Simulation summary

With optB86b-vdW, we obtain for 2H-SiC [P6₃mc] a calculated E_gap of 2.30 eV. Experimentally, it has a band gap of 3.3 eV (2H, indirect).

With LDA, we obtain for HfTa₂C₂Si [P3m1] (+3% shear strain between [0001] and [1-100]) a near-Fermi-level density of states (DOS, window half-width ≈ 0.2 eV) of 0.418 states/eV per atom.

With PBEsol, we obtain for BaFe₂S₄ [P6₃22] a maximum spin magnetic moment on a single atom of 2.701 Bohr magnetons.

Calculations on PtHgIn [P3m1] (-1.2% biaxial strain in the (0001) plane) with CHGNet 0.3.0 (machine-learned potential) yield a mean atomic volume of 22.7 Å^3/atom.

With MACE-MPA-0 (machine-learned potential), we obtain for BaPbZrNbO₆ [P4/nmm] a mean atomic volume of 14.6 Å^3/atom.

With PBEsol, we obtain for La₂SbBi [R3̄m] a ΔEf of -1.16 eV atom⁻¹.

Calculations on ordered Ta₀.₂₅Nb₀.₇₅N [Pmm2] with PBE yield a volumetric mass density of 9.783 g cm⁻³, an average nearest-neighbor distance ⟨dNN⟩ of 2.225 Å, an a of 2.912 Å, a cell length b of 2.913 Å, a lattice parameter c of 10.32 Å and a mean N-site bond distance (CN = 6) of 2.239 Å.

With r2SCAN, we obtain for ordered Ta₀.₅Nb₀.₅As [Imm2] (+0.8% biaxial strain in the (100) plane) a calculated E_gap of 0.00 eV.

Calculations on In₂S₃ [R3̄m] with r2SCAN+D3(BJ) yield a mean atomic volume of 22.4 Å^3/atom. Measurements on In2S3 (R-3c) find a volume of 21.83 Å³/atom (diffraction).

With PBE0@PBE, we obtain for zinc-blende AlAs [F4̄3m] (-1.5% biaxial strain in the (001) plane) a calculated E_gap of 2.66 eV. In the lab, unstrained AlAs (cubic, F-43m) shows a band gap of 2.16 eV (indirect).

Calculations on ZrO₂ [Pca2₁] (-1% biaxial strain in the (001) plane) with rigid-ion Morse (force field) yield a mean atomic volume of 11.3 Å^3/atom. In experiments on unstrained ZrO2 (Pca21), the volume is 11.28 Å³/atom (diffraction).

Calculations on rutile NbO2 [P42/mnm] (at 6 GPa) with PBE yield a near-Fermi-level density of states (DOS, window half-width ≈ 0.2 eV) of 0.517 states/eV per atom.

Calculations on MoReTe₄ [Cm] with LDA (remark: doubtful: it includes the strain energy of another functional's geometry) yield a ΔEf of -0.01 eV atom⁻¹.

Calculations on HfZr2SnO8 [Amm2] (+4.5% shear strain between [001] and [100]) with PET-OMat-S (machine-learned potential) yield an E_strain of -0.800 meV/atom and a shear stress of 0.133 GPa.

Calculations on Ti₂CH [R3̄m] with PET-OMat-S (machine-learned potential) yield a ΔEf of -0.72 eV atom⁻¹.

With PBEsol, we obtain for L12 WCo₃ a volumetric mass density of 13.39 g cm⁻³, an average nearest-neighbor distance ⟨dNN⟩ of 2.510 Å, an a of 3.549 Å and a mean W-site bond distance (CN = 12) of 2.510 Å.